* HfSn2S3Se3, neutral missing S atom (v_S) (next to 1 Hf and 2 Sn) in a sheet, 27-atom cell, chemical potentials of the pure elements: TM (remark: doubtful: it includes the strain energy of another functional's geometry) E_form 2.15 eV
* InTe [R-3m], sheet, 1 layer: HSE06+D3 computed smallest direct gap 2.124 eV, orientationally averaged effective hole mass (harmonic average) 3.181 mₑ; vs measured: InTe (P63/mmc): band gap = 2.1 eV (film, 1 layer, scanning tunnelling spectroscopy)
* monoclinic ordered In0.4Ga0.6As [Cm], neutral Ga self-interstitial (Ga_i), 30-atom supercell: DFT (r2SCAN) computed widest DOS gap near the Fermi level EF 0.544 eV, computed E_LUMO − E_HOMO 0.000 eV; vs measured: In0.4Ga0.6As (alloy, F-43m): band gap = 0.9 eV (polycrystal, direct, n-type, extrapolated to 0 K, optical absorption)
* beta-InSe: r2SCAN+rVV10 atomic volume 29.6 A^3/atom